DFT results

At the HSE06@PBE level, NaO3Cl (P2_1/m, no. 11) shows a calculated band gap of 6.8 eV.
According to LDA, Ga3Al (I4/mmm) (at 8 GPa) has an average volume per atom of 15 Å3/atom.
According to MS2, ordered In0.5Sc0.5N (P3m1, no. 156) has an effective mass of electrons of 0.20 m0.
According to LDA, ordered Rb0.5Li0.5PbCl3 (P4/mmm, no. 123) has a calculated Eg^dir of 1.541 eV.
At the vdW-DF2 level, CrO3 (Ama2, no. 40) ((001)-plane biaxial strain: -3.6%) (remark: doubtful: the k-points may have missed a band edge, or a crossing of bands) shows an effective mass of electrons of 5.02 m0.
According to PBEsol, TiTa (Cmmm) (-2.4% uniaxial strain along [100]) has an average volume per atom of 17 Å3/atom.
At the PBEsol+D3(BJ) level, CsCNS (Pnma, no. 62) (+2.4% shear, axes [010] and [001]) shows a shear stress τ of 0.055 GPa.
According to PBEsol, NiAs-type SnCu (P63/mmc) (-4.5% uniaxial strain along [0001]) has a lattice parameter a of 4.170 angstrom, a lattice parameter c of 4.748 angstrom, a ρ_calc of 8.467 g/cc, an average distance from each atom to its closest neighbor of 2.529 angstrom, a shortest bond length from Sn to its first coordination sphere of 2.684 angstrom and a d_max from Sn to its first coordination shell of 2.684 angstrom. Measurements on unstrained SnCu (NiAs type, P63/mmc) find a = 4.198, c = 5.096 Å (298 K).
At the PBEsol level, B3 BeSe (remark: without LO-TO splitting) shows a highest phonon wavenumber at q = 0 (without LO–TO splitting) of 509 1/cm. Measurements on BeSe (F-43m) find a highest zone-centre phonon of 501 cm⁻¹ (film, Raman scattering).
At the HSE06@PBE level, α-quartz-type GaAsO4 ((0001)-plane biaxial strain: +2%) shows a calculated Eg^dir of 4.946 eV.
At the LDA level, Si2CGe (P3m1, no. 156) (at 8 GPa) shows an average volume per atom of 14 Å3/atom.
At the LDA level, LiMoP2O8 (P2_1/c, no. 14) (-4.5% uniaxial deformation along [100], cell otherwise fixed) shows a largest atomic spin magnetic moment of 0.762 μ_B.
According to MACE-MPA-0 (machine-learned potential), a 2D slab of ordered Hf0.5Zr0.5Sn2S6 (uniaxially strained by +1% along a shortest lattice vector) has a strain energy per atom of 0.811 meV per atom and a uniaxial stress (tension positive) of 0.644 N/m.
According to PBEsol, L12 FeNi3 (Pm-3m, no. 221) has an average volume per atom of 11 Å3/atom. When it is measured, the volume is 11.14 Å³/atom (diffraction).
At the PBEsol level, ordered Mg0.6Cd0.2Hg0.2S0.2Se0.8 (Pm, no. 6) shows an average volume per atom of 26 Å3/atom.
At the rSCAN level, a sheet of NiSBr (+6% uniaxial strain along a shortest lattice vector) shows a work function of 5.6 eV.